DFT results

At the r²SCAN level, CrZnF₆ (space group R3̄, No. 148) (uniaxial [0001] strain of +1.2%) shows a net magnetic moment μ of 0.25 μB/atom.

At the r²SCAN level, CrAlCl6 (space group R-3) shows a net magnetic moment μ of 0.38 μB/atom.

At the PBEsol+SOC level, NiPt₄ (space group C2/m, No. 12) shows a net magnetic moment μ of 0.23 μB/atom.

According to HSE06, Fe₈B₃C (space group P422, No. 89) has a net magnetic moment μ of 1.84 μB/atom.

At the mBEEF level, Co4N (space group Pm-3m) shows a net magnetic moment μ of 1.31 μB/atom.

According to PBEsol+SOC, PbSn₂Fe₃ (space group P6̄m2, No. 187) has a net magnetic moment μ of 1.10 μB/atom.

According to optB88-vdW, ordered Mo₀.₅W₀.₅O₂ (space group P4/mmm, No. 123) (remark: doubtful: a missing or small moment may come from starting with too little spin, or none) has a net magnetic moment μ of 0.00 μB/atom.

At the r²SCAN level, ZnIrBa₂O₆ (space group Fm3̄m, No. 225) ((001) in-plane biaxial strain of +2%, no out-of-plane cell relaxation) (remark: not the ground state) shows a net magnetic moment μ of 0.30 μB/atom.

According to PBEsol+SOC, TbOF (space group P4/nmm, No. 129) has a net magnetic moment μ of 1.98 μB/atom.

At the GGA-PBEsol level, FeAgI₄ (space group I4̄, No. 82) (remark: not the ground state) shows a net magnetic moment μ of 0.83 μB/atom.

According to PBEsol+SOC, VAlCl₆ (space group R3̄, No. 148) has a net magnetic moment μ of 0.25 μB/atom.

According to r²SCAN, Ni₃Fe (space group I4/mmm, No. 139) has a net magnetic moment μ of 1.27 μB/atom. Measurements on Ni3Fe (Pm-3m) find a saturation moment per atom of 1.183 μB (magnetic induction).